At the DFT-HSE06 level, B2 TiCo (+1% biaxial strain parallel to (110)) (remark: doubtful) shows a net spin moment of 0.46 μ_B/atom.

Experiment gives unstrained Mn2CoGa (F-43m) a saturation moment per atom of 0.495 μB (polycrystal, 5 K, SQUID). According to DFT-PBEsol, Mn$_2$CoGa in F$\bar{4}$3m, cubic (+2.4% biaxial strain parallel to (111)) (remark: doubtful) has a net spin moment of 0.50 μ_B/atom.

At the DFT (LDA) level, Mn$_5$Pb in Cmmm, orthorhombic shows a net spin moment of 0.56 μ_B/atom.

According to DFT-r2SCAN, ZrTaFe2 in P4/mmm (on the lattice of ZrTaRu2) has a net spin moment of 0.50 μ_B/atom.

According to DFT-r2SCAN, CdEr$_3$N in Pm$\bar{3}$m, cubic has a net spin moment of 1.81 μ_B/atom.

At the DFT-r2SCAN level, Cs$_2$SrMnI$_4$Br$_2$ in I4/mmm, tetragonal shows a net spin moment of 0.50 μ_B/atom.

At the DFT-PBEsol level, ZrIr2Fe in P4/mmm shows a net spin moment of 0.44 μ_B/atom.

According to DFT-r2SCAN, Ca2Fe3CoSi4 in C222 (remark: doubtful) has a net spin moment of 0.51 μ_B/atom.

According to SOGGA, MgTi2Cu3 in P4/mmm has a net spin moment of 0.20 μ_B/atom.

At the DFT-PBEsol level, VPd$_2$Pt in P4/mmm, tetragonal (-2.4% biaxial strain parallel to (100)) shows a net spin moment of 0.30 μ_B/atom.

At the DFT (LDA) level, Mn$_5$Ga in Cmmm, orthorhombic shows a net spin moment of 0.55 μ_B/atom.

According to DFT-r2SCAN, ordered Mo$_{0.25}$W$_{0.75}$O$_2$ in Pm$\bar{3}$m, cubic has a net spin moment of 0.67 μ_B/atom.

According to DFT-r2SCAN, YbNi$_4$Au in F$\bar{4}$3m, cubic (remark: 4f moments left out) has a net spin moment of 0.35 μ_B/atom.

At the HISS level, Co3Si in Pm-3m shows a net spin moment of 1.23 μ_B/atom.

According to TASK, CoNiTe$_2$O$_2$ in P4mm, tetragonal (-2.4% biaxial strain parallel to (001)) has a net spin moment of 0.53 μ_B/atom.

According to DFT-r2SCAN, MnCu$_8$ in I4/mmm, tetragonal (in the unit cell of MnPt$_8$) has a net spin moment of 0.50 μ_B/atom.